{"compound": "open-framework silicon (Si24)", "space_group": "Cmcm, orthorhombic", "method": "HSE06@PBE", "theoretical energy gap [eV]": 1.03, "experimental value": "band gap 1.29 eV (powder, optical absorption edge)"}
{"compound": "KNbS2", "space_group": "P63/mmc", "method": "GW (G0W0@PBEsol)", "theoretical energy gap [eV]": 1.24}